How well do first-principles methods describe C5H5Br2N3 (Pbcn)?

Volume
- calculated, r2SCAN+rVV10: 11.55 Å³/atom
- experiment: 12.11 Å³/atom (293 K, diffraction)